Relaxed structures from a DFT study of InP (F-43m) with Ca on 6.25% of the In sites (1.2×10²¹ cm⁻³); periodic array of neutral dopants, at the undoped r2SCAN+rVV10 lattice

They can include metastable forms, forms that only their symmetry keeps from distorting, and reference structures, such as a clean host or a free molecule. Many lattices were held, and may come from another functional.

A doped cell (CaIn15P16), relaxed in r2SCAN on the undoped crystal's lattice:
{"group": "I-43m", "cell": {"a": 11.771}, "sites": [["Ca", "2a", 0, 0, 0], ["In", "6b", 0, 0, 0.5], ["In", "24g", 0.002, 0.2519, 0.2519], ["P", "8c", 0.1335, 0.1335, 0.1335], ["P", "24g", 0.1234, 0.1234, 0.6261]]}
